Within r2SCAN, GeSc$_4$Zn$_3$ in R$\bar{3}$m is found to have an incompressibility of 84 GPa.
Within r2SCAN shifted to the HSE06 gap, MoMn2P12 in C2/c is found to have a n(0) of 4.08, an ε$_{inf}$ of 16.6, a refractive index n (λ = 589 nm) of 4.81, a long-wavelength birefringence of 0.079, an optical birefringence at 589 nm of 0.156 and a photon energy at which the direct absorption coefficient reaches 1 μm⁻¹ of 1.22 eV.
Within r2SCAN, AuLa$_{12}$Ni$_6$ in Im$\bar{3}$ (remark: metallic, and in good metals electrons carry most of the heat) is found to have a B/G of 3.42, a v$_l$ of 2.86 km/s, a shear wave velocity of 1.31 km/s, a mean sound speed of 1.48 km/s, a Θ$_D$ of 146 K and a theoretical minimum κ$_L$ of 0.34 W m⁻¹ K⁻¹.
Within r2SCAN, Ce$_3$ClGa$_4$ in I4/mcm is found to have a V/N of 23.0 Å³/atom. In experiments on it, the volume is 23.09 Å³/atom (293 K, diffraction).
Within r2SCAN, CoIrZr$_2$ in Amm2 is found to have a size of the spin moment per cobalt atom with spin-orbit interaction included of 1.08 μB.
Bi$_3$Cl$_7$Po in P3m1 was studied in r2SCAN+rVV10, where its average atomic basin volume of bismuth from Bader analysis equals 22.4 Å3, its average atomic basin volume of polonium from Bader analysis equals 44.1 Å3 and its average atomic basin volume of chlorine from Bader analysis equals 34.4 Å3.
Within r2SCAN+rVV10, CrP$_2$RbS$_6$Se in C2 is found to have a NN P–S separation of 2.01 Å, a NN P–Se separation of 2.29 Å, a NN Cr–S separation of 2.42 Å and a NN Rb–S separation of 3.45 Å.
ordered RhIn$_{0.75}$Al$_{0.25}$ in P4/mmm was studied in r2SCAN, where its width of the photon-energy range with hyperbolic dispersion equals 0.00 eV and its mean imaginary part of the interband dielectric function from 800 to 2500 nm equals 25.
Within r2SCAN, Cr$_2$P$_2$Sr in I4/mmm is found to have a reflectance dip wavelength of 460 nm and a minimum reflectance of the dip of 29 %.
Within r2SCAN, Sr(BF4)(PF6) in P-62m is found to have a m*$_{DOS}$ (electrons) of 0.65 m₀, a N$_c$ at room temperature of 1.3e+19 cm⁻³, a splitting between the lowest and second-lowest conduction bands of 1.10 eV, a hole mass of 14 m₀, a hole DOS effective mass of 13 m₀ and an effective density of states for holes at room temperature of 1.2e+21 cm⁻³.
AuBe$_{12}$ in I4/mmm was studied in r2SCAN, where its CIE L* equals 72, its CIELAB a* (+ red, − green) equals 3, its CIELAB yellow-blue coordinate b* equals -5 and its chroma (C*$_{ab}$) equals 6.
Within r2SCAN+rVV10, Cl$_8$FrPd$_2$ in P2/m is found to have a reflectance dip wavelength of 410 nm and a minimum reflectance of the dip of 20 %.
F$_5$Ni$_3$O in Amm2 was studied in r2SCAN+U, where its V/N equals 11.0 Å³/atom.
PdGaAl in F-43m was studied in r2SCAN, where its Re(ε) at 633 nm equals -15 and its imaginary part of the relative permittivity at 633 nm equals 3.3.
Within r2SCAN+rVV10, KLiTe$_3$Th in Cmcm is found to have a distance to the convex hull of 0.0 meV atom⁻¹, a cohesion energy of 4.13 eV per atom, a volumetric mass density of 5.38 g/cm³ and a DFT+SOC formation energy of -1.390 eV per atom.
Within r2SCAN, Ca$_2$P$_3$Pt$_7$Sc in I$\bar{4}$m2 is found to have a DOS at the Fermi level (SOC included) of 0.30 per eV per atom and an atomization energy per atom with SOC of 5.30 eV per atom.
Within r2SCAN, AgPt$_2$Rh in P4/mmm is found to have a V/N of 15.4 Å³/atom.
rhombohedral Y₂MnAl₃ in No. 166 was studied in r2SCAN, where its Y-4d N(E$_F$) per eV per Y atom equals 0.77, its Mn-3d N(E$_F$) per eV per Mn atom equals 0.44 and its Al-3p N(E$_F$) per eV per Al atom equals 0.23.
Ca$_2$O$_2$S$_2$Sn in C2/m was studied in r2SCAN, where its incompressibility equals 66 GPa.
Br$_8$CeSn$_2$Tl in P2/m was studied in HSE06, where its calculated smallest valence-to-conduction band separation at the same k-point equals 3.29 eV.
Within r2SCAN, K2NaNpO5 in Immm is found to have an abs(C$_Q$) for Na of 2.03 MHz, a highest pure quadrupole resonance frequency of sodium of 1.02 MHz, a V$_{zz}$ at the Np nucleus of -52.7 ×10²¹ V/m² and an asymmetry parameter of the electric field gradient at Np of 0.09.
Within r2SCAN, La$_2$SrZn in P4/mmm is found to have a V$_{zz}$ at the Sr nucleus of -2.27 ×10²¹ V/m², an asymmetry parameter of the electric field gradient at Sr of 0.00, an abs(C$_Q$) for Sr of 16.7 MHz, a highest pure quadrupole resonance frequency of strontium of 2.79 MHz, a V$_{zz}$ at the La nucleus of 10.1 ×10²¹ V/m² and an asymmetry parameter of the electric field gradient at La of 0.00.
Mg3MnN3 in Cmcm was studied in r2SCAN, where its CBM effective mass equals 1.70 m₀.
Within r2SCAN, BaMgSn$_6$ in P4/mmm is found to have an imaginary dielectric function ε$_2$ (interband only) at 0.5 eV of 45, an imaginary dielectric function ε$_2$ (interband only) at 0.75 eV of 28, an imaginary dielectric function ε$_2$ (interband only) at 1 eV of 22, an imaginary dielectric function ε$_2$ (interband only) at 1.25 eV of 20, an imaginary dielectric function ε$_2$ (interband only) at 1.5 eV of 25 and an imaginary dielectric function ε$_2$ (interband only) at 2 eV of 20.
Cl$_6$Cs$_5$In in C2/m was studied in r2SCAN+rVV10, where its effective electron mass at 9° to the [10$\bar{1}$] direction equals 1.4 m₀, its electron m* (∥ b) equals 2.0 m₀ and its effective electron mass at 9° to the [101] direction equals 2.9 m₀.
Within r2SCAN, Ge$_3$MnRh$_4$Y$_2$ in P$\bar{4}$m2 is found to have an elastic tensor component C$_{11}$ of 194 GPa, an elastic tensor component C$_{12}$ of 119 GPa, an elastic tensor component C$_{13}$ of 125 GPa, an elastic tensor component C$_{33}$ of 193 GPa, an elastic tensor component C$_{44}$ of 42.1 GPa and an elastic tensor component C$_{66}$ of 59.1 GPa.
AsBaPd$_2$Sn in P4/nmm was studied in r2SCAN, where its CIE L* equals 78, its CIELAB a* (+ red, − green) equals 2, its CIELAB yellow-blue coordinate b* equals 35 and its chroma (C*$_{ab}$) equals 35.
Within r2SCAN, La3BeSbS7 in P63 is found to have a m*$_{DOS}$ (electrons) of 2.6 m₀, a N$_c$ at room temperature of 1e+20 cm⁻³, a splitting between the lowest and second-lowest conduction bands of 0.31 eV, a hole mass of 1.8 m₀, a hole DOS effective mass of 3.1 m₀ and an effective density of states for holes at room temperature of 1.4e+20 cm⁻³.
CoO$_8$Rh$_2$Te in Cmmm was studied in r2SCAN+U, where its average atomic basin volume of cobalt from Bader analysis equals 8.2 Å3, its average atomic basin volume of rhodium from Bader analysis equals 11.0 Å3, its average atomic basin volume of tellurium from Bader analysis equals 8.9 Å3 and its average atomic basin volume of oxygen from Bader analysis equals 11.2 Å3.
In$_2$Mg$_4$NiPt in P$\bar{6}$m2 was studied in r2SCAN, where its ρλ along the worst axis equals 22.3 ×10⁻¹⁶ Ω m².
Within r2SCAN, Cs$_2$Ni$_3$S$_4$ in Fmmm is found to have a CBM effective mass of 1.40 m₀.
Within r2SCAN+rVV10, ScSnTe$_3$ in P2$_1$/m is found to have an unscreened plasma energy of the conduction electrons of 2.15 eV, a smallest eigenvalue of the unscreened plasma frequency tensor of 1.54 eV, a lowest plasmon excitation energy of 15.82 eV, an α$_s$ (opaque sample) of 64 %, a visible transmittance T$_{vis}$ at a film thickness of 10 nm of 39 % and a width of the photon-energy range with hyperbolic dispersion of 0.00 eV.